DFT results

PBEsol run on CsNaOsO4 (space group I-4, #82), biaxially strained by -1% in the (100) plane finished: average volume per atom = 22.7 A^3/atom
r2SCAN run on Al2PAs (space group R-3m), +2.4% biaxial strain in the (0001) plane finished: average volume per atom = 17.6 A^3/atom
r2SCAN+rVV10 run on YAg2In4 (space group P4/mmm, #123) finished: average volume per atom = 22.8 A^3/atom
PBEsol run on Ag2Au2SeS (space group Pm, #6) finished: average volume per atom = 22.8 A^3/atom
optB88-vdW run on BaTaN2 (space group R-3m, #166) finished: average volume per atom = 14.9 A^3/atom
r2SCAN run on LaNiPdAs2 (space group I-4m2, #119), biaxially strained by +1% in the (110) plane finished: average volume per atom = 18.6 A^3/atom
r2SCAN run on Ru2Ni2Co (space group Immm, #71) finished: average volume per atom = 11.8 A^3/atom
optB88-vdW run on BaCaZnMg (space group F-43m, #216) finished: average volume per atom = 32.5 A^3/atom
SOGGA run on CaZn3V2O8 (space group R-3m) finished: average volume per atom = 11.1 A^3/atom
HSE06 run on VWRhAu (space group Pmmm, #47) finished: average volume per atom = 14.6 A^3/atom
r2SCAN+SOC run on PdPtSb2 (space group P-3m1, #164) finished: average volume per atom = 20.8 A^3/atom
r2SCAN run on CaRhN (space group P42/mmc, #131) finished: average volume per atom = 16.1 A^3/atom
r2SCAN run on Sr2HfPtO6 (space group C2/m, #12) finished: average volume per atom = 13.0 A^3/atom
HSE06 run on Li2InGaSe4 (space group I-4, #82), pressurized to 4.5 GPa finished: average volume per atom = 22.5 A^3/atom
r2SCAN run on InAl3AsSb3 (space group Cm, #8), biaxially strained by +1% in the (001) plane finished: average volume per atom = 29.3 A^3/atom
rVV10 run on Sn3GeSe8 (space group P2/m, #10) finished: average volume per atom = 26.1 A^3/atom
HSE06 run on Ta2WO8 (space group Cm, #8) finished: average volume per atom = 13.8 A^3/atom
r2SCAN run on rock-salt AlAs (space group Fm-3m) finished: average volume per atom = 18.2 A^3/atom [measured: AlAs (F-43m): volume = 22.67 Å³/atom (diffraction)]
LDA run on rock-salt RbH (space group Fm-3m) finished: average volume per atom = 24.0 A^3/atom [measured: volume = 27.50 Å³/atom (diffraction)]
r2SCAN run on VNiPt2 (space group P4/mmm, #123) finished: average volume per atom = 13.6 A^3/atom
SCAN run on PbSbO2Br (space group I4mm, #107) finished: average volume per atom = 19.5 A^3/atom
mBEEF run on TiTa3Si2 (space group Fmm2, #42) finished: average volume per atom = 15.5 A^3/atom
r2SCAN+D3(BJ) run on InGa3Te3S (space group P3m1, #156), pressurized to 1 GPa finished: average volume per atom = 28.4 A^3/atom
r2SCAN run on V4GaGe (space group P4/mmm) finished: average volume per atom = 13.6 A^3/atom
vdW-DF-cx run on MoSeTe (space group R3m, #160), biaxially strained by -1.5% in the (0001) plane finished: average volume per atom = 21.8 A^3/atom
rVV10 run on CClN (space group Pmmn) finished: average volume per atom = 19.0 A^3/atom [measured: volume = 21.63 Å³/atom (diffraction)]
PBEsol run on RbAlSe2 (space group I4/mcm, #140) finished: average volume per atom = 27.3 A^3/atom
MACE-MPA-0 (machine-learned potential) run on PbTiO3 (space group Imma, #74) finished: average volume per atom = 13.7 A^3/atom [measured: PbTiO3 (P4mm): volume = 12.66 Å³/atom (90 K, diffraction)]
r2SCAN run on CsAuMgTe2 (space group Cmme, #67), biaxially strained by -1.5% in the (010) plane finished: average volume per atom = 35.8 A^3/atom
AM05 run on VCuPd2 (space group I-4m2, #119) finished: average volume per atom = 13.3 A^3/atom
LDA run on LaO2 (space group C2/m, #12) finished: average volume per atom = 14.9 A^3/atom
PET-OMat-S (machine-learned potential) run on HfTiMoCu (space group P4mm, #99) finished: average volume per atom = 16.5 A^3/atom